With HSE06, we obtain for Ir4Rh6NiPt3 (space group P1) an atomic volume of 13.8 Å³ per atom. Calculations on monoclinic SrCaPd2Ga4Si2 (space group C2, monoclinic) with HISS yield an atomic volume of 18.7 Å³ per atom. Calculations on Ge4P5N3 (space group R3) with PET-OMat-S (machine-learned potential) yield an atomic volume of 14.7 Å³ per atom. Calculations on tetragonal CsIF (space group I4/mmm, tetragonal) with PBEsol yield an atomic volume of 33.2 Å³ per atom. Calculations on MgCu2SnSe4 (space group Pmn21) with r²SCAN+rVV10 yield an atomic volume of 23.7 Å³ per atom. With CHGNet 0.3.0 (machine-learned potential), we obtain for trigonal In2Al2P3As (space group P3m1, trigonal) an atomic volume of 23.9 Å³ per atom. With CHGNet 0.3.0 (machine-learned potential), we obtain for Rb2SiF6 (space group Fm-3m) an atomic volume of 17.6 Å³ per atom. With r²SCANh, we obtain for rock-salt stannous selenide an atomic volume of 27.1 Å³ per atom. In the lab, SnSe (Fm-3m) shows a volume of 27.27 Å³/atom (diffraction).